Calculated properties

## NH4P4NH2I8 (P1)
r²SCAN+D4 results
volume per atom: 28 A^3/atom

## KScTi2O6 (Amm2)
DFT (r2SCAN) results
volume per atom: 14 A^3/atom

## EuCu4Al8 (I4/mmm)
DFT (r2SCAN) results
volume per atom: 15 A^3/atom

## Sc5Rh (Cmcm)
DFT (PBE) results
volume per atom: 22 A^3/atom

## CeMg4As4 (C2/m)
DFT (PBE) results
volume per atom: 25 A^3/atom

## NaCuV2O6 (R3)
DFT (r2SCAN) results
volume per atom: 10 A^3/atom

## K2TiS3 (Cmc21)
DFT (PBE) results
volume per atom: 27 A^3/atom

## CaO2H2 (P63mc)
DFT (PBE) results
volume per atom: 10 A^3/atom
measured: CaO2H2 (P-3m1): volume 10.96 Å³/atom (diffraction)

## Cs2AgNbS4 (I-4)
r²SCAN+rVV10 results
volume per atom: 31 A^3/atom
measured: Cs2AgNbS4 (Fddd): volume 32.21 Å³/atom (diffraction)

## Lu3Au2Al4 (P-62m)
DFT (r2SCAN) results
volume per atom: 20 A^3/atom

## CaMg3SiN4 (I41/a)
DFT (r2SCAN) results
volume per atom: 12 A^3/atom
measured: volume 12.18 Å³/atom (293 K, diffraction)

## TlCuZrS3 (Cmcm)
DFT (r2SCAN) results
volume per atom: 22 A^3/atom

## BeSiO3 (Ibam)
DFT (r2SCAN) results
volume per atom: 11 A^3/atom

## Mg2MnCrTe4 (I-42m)
DFT (PBE) results
volume per atom: 33 A^3/atom

## NiSiTe (R-3m)
r²SCAN+rVV10 results
volume per atom: 18 A^3/atom

## NaBiSe2 (R-3m)
DFT (PBE) results
volume per atom: 28 A^3/atom